Pb(C3H2O2N3)Br·H2O (Pna21): calculated and measured properties

Volume
- calculated, r2SCAN+rVV10: 12.21 Å³/atom
- calculated, HSE06: 13.29 Å³/atom
- measured: 12.76 Å³/atom (298 K, diffraction)